{"compound": "Ca4 K6 Mn10 Sb7 Sn3", "space_group": "P4mm", "method": "PBEsol", "K_0 [GPa]": 30}
{"compound": "Ba3 O9 Y4", "space_group": "R-3c", "method": "r2SCAN", "K_0 [GPa]": 114}
{"compound": "O6 Ta1 Ti1 V1", "space_group": "Pc", "method": "r2SCAN+U", "K_0 [GPa]": 217}
{"compound": "Li6ZnO4", "space_group": "P42/nmc", "method": "r2SCAN", "K_0 [GPa]": 95}
{"compound": "LiLuAl4C4", "space_group": "P-3m1", "method": "r2SCAN", "K_0 [GPa]": 118}
{"compound": "Y4BiPdSe3", "space_group": "R3m", "method": "r2SCAN+rVV10", "K_0 [GPa]": 81}
{"compound": "Zr(SeO3)2 (zirconium selenite)", "space_group": "P2_1/c", "method": "r2SCAN+rVV10", "K_0 [GPa]": 48}
{"compound": "ilmenite-type NiMnO3", "method": "r2SCAN+U", "K_0 [GPa]": 206}
{"compound": "Na1 Pd1 Rh1 Sb1", "space_group": "P4/nmm", "method": "PBEsol", "K_0 [GPa]": 117}
{"compound": "ZrN", "space_group": "P63/mmc", "method": "r2SCAN", "K_0 [GPa]": 254, "experiment": "ZrN (Fm-3m): bulk modulus 248 GPa"}
{"compound": "As6 F4 H6 Si19", "space_group": "P3", "method": "r2SCAN", "K_0 [GPa]": 41}
{"compound": "Mg1 Sb2 Se4", "space_group": "R-3m", "method": "r2SCAN", "K_0 [GPa]": 27}